First-principles data

| Formula | Space group | Case | Functional | Remark | Result | measured |
|---|---|---|---|---|---|---|
| two-layer pseudowollastonite (CaSiO3) | #15 | - | HSE06 | - | lattice constant a 11.85 Å; unit cell dimension b 6.874 Å; unit cell dimension c 10.53 Å; cell angle beta (conventional cell) 111.3 degrees | - |
| Ta2WMoN4 | #10 | neutral Ta-site vacancy (V_Ta) (site 2 of 2), 32-atom cell, chemical potentials of the pure elements | HSE06 | doubtful: it includes the strain energy of another functional's geometry | E_form 2.48 eV | - |
| Cd2SnGeAs4(100) slab | #82 | film 9.0 angstroms in thickness | r²SCAN | - | mean NN distance 2.525 Å; film thickness t from the outermost nuclear positions 9.064 Å; shortest interatomic distance 2.437 Å | - |
| BaSiSe3(001) slab | #12 | film 5.3 angstroms in thickness | rev-vdW-DF2 | doubtful: it includes the strain energy of another functional's geometry | surface energy σ 0.24 J/m² | - |
| MgBe2Se3 | Cc | (010) surface, 17.3 Å film | HSEsol | - | calculated smallest direct gap 3.610 eV | - |
| ZrAgAl | Cmcm | (110) surface, 9.1 Å film | HSE06 | - | DOS within ~0.2 eV of EF 0.554 states/eV per atom | - |
| Hg3S2Se | Cm | neutral Hg vacancy (next to 3 S and 1 Se), 36-atom cell, from the pure elements | LDA | doubtful: it includes the strain energy of another functional's geometry | E_form 2.63 eV | - |
| Sr3MgHf2Zr2Sb8 | #12 | - | PET-OMat-S (machine-learned potential) | - | ΔEf -0.64 eV per atom | - |
| Ru5Ir(10-10) slab | #189 | film 12.1 angstroms in thickness | r²SCAN | - | surface energy σ 3.69 J/m² | - |
| Mn3GaN | #221 | Fe-for-Ga substitution (Fe_Ga), substituted fraction x = 1/7 | PBEsol+DMFT | - | long-time d-shell moment in the paramagnet (maximum over sites) 2.102 Bohr magnetons; maximum equal-time d-shell moment 2.591 Bohr magnetons | - |
| TlSe-type In0.5Ga0.5Te | - | Nb-for-Ga substitution (Nb_Ga), substituted fraction x = 1/8 | HSE06 | - | calculated E_gap (HOMO-LUMO) 0.000 eV; largest atomic spin magnetic moment 1.450 Bohr magnetons | - |
| Pt2Co4NiAl7 | #6 | - | TPSS | - | DOS within ~0.4 eV of EF 0.364 states/eV per atom; spin polarisation near the Fermi level 16.21 %; largest atomic spin magnetic moment 0.742 Bohr magnetons | - |
| CoIn2(101) slab | #140 | film 8.4 angstroms in thickness | PBEsol | - | vacuum work function 4.38 eV | - |
| Ni5Ga6(001) slab | #71 | film 11.9 angstroms in thickness | r²SCAN | - | vacuum work function 4.73 eV | - |
| CoNi | - | (001)-oriented slab, ~8 Å thick ({10-11} of the parent hexagonal lattice), outermost Co replaced by Ir | PBEsol+DMFT | - | long-time d-shell moment in the paramagnet (maximum over sites) 0.988 Bohr magnetons; maximum equal-time d-shell moment 1.662 Bohr magnetons; m*/m_band 2.110 | - |
| TeO3 | #182 | - | r²SCAN | - | calculated widest band gap in the vicinity of the Fermi level 0.901 eV; calculated E_gap (HOMO-LUMO) 0.901 eV | TeO3 (VF3-type rhombohedral (phase I, beta-TeO3), R-3c): band gap 3.25 eV (powder) |
| MgIn2Po4(101) slab | #121 | film 17.1 angstroms in thickness | r2SCAN+D3(BJ)-ATM | doubtful: it includes the strain energy of another functional's geometry | surface energy σ 0.41 J/m² | - |
| Rb2Na2Cd2TeSe3 | #6 | - | SevenNet-0 (machine-learned potential) | - | cell volume per atom 33.2 Å³ per atom | - |
| ZrTa5Ru6(001) slab | #10 | film 6.8 angstroms in thickness | r2SCAN+SOC | - | vacuum work function 4.71 eV | - |
| TiMoN(110) slab | #109 | film 7.4 angstroms in thickness | LDA | - | vacuum work function 3.82 eV | - |
| ZrTi2VN4(11-20) slab | #166 | film 4.5 angstroms in thickness | r²SCAN | - | surface energy σ 2.76 J/m² | - |
| SrBiO2Br(010) slab | #11 | film 8.5 angstroms in thickness | PBEsol | - | ionization energy 5.55 eV | - |
| Sc2Cu2Sn(101) slab | #127 | film 9.3 angstroms in thickness | HSE12s | - | vacuum work function 3.41 eV | - |
| ScAlNb2O8 | #8 | neutral Nb self-interstitial (Nb_i), 36-atom cell, chemical potentials of the pure elements | MACE-MPA-0 (machine-learned potential) | - | E_form 1.95 eV | - |
| antiperovskite Sc3InN | Pm-3m | Be substituting for In, 1 in 8 | PBEsol | - | DOS within ~0.4 eV of EF 0.440 states/eV per atom | - |
| ordered In0.2Ga0.8As(010) slab | #8 | film 8.1 angstroms in thickness | HSE06 | - | surface energy σ 0.61 J/m² | - |
| Ta5S8 | - | W substituting for Ta (site 1 of 3) in a sheet, 1 in 10 | SevenNet-0 (machine-learned potential) | - | ΔE_sub 1.14 eV | - |
| La3Cu2(101) slab | #139 | film 10.7 angstroms in thickness | PBEsol | - | vacuum work function 3.35 eV | - |
| Li2RuBr6 | #162 | freestanding sheet, thickness of 2 layers | rVV10 | - | cleaving energy 0.29 J/m² | - |
| Sc3Ru2Pt | #164 | - | LDA | - | DOS within ~0.4 eV of EF 0.435 states/eV per atom | - |
| BaCuSi | #129 | - | PBEsol | without LO-TO splitting | highest Γ-point phonon frequency 309 1/cm | - |
| rutile SnO2 | - | Ge-for-O substitution (Ge_O), 25% Ge doping | r²SCAN | - | reflectivity at 589 nm 32.05 %; extinction coefficient k at 589 nm 1.616; real refractive index (193 nm) 1.607; extinction coefficient k at 193 nm 1.100 | - |